Calculated properties

Sc2Nb2CN3 [R-3m], -1% biaxial strain in the (0001) plane
functional: PBEsol
volume: 10.9 Å³ per atom

CuAl [P3m1, no. 156]
functional: MACE-MPA-0 (machine-learned potential)
volume: 13.8 Å³ per atom
lab value: CuAl (C2/m): volume = 14.03 Å³/atom (diffraction)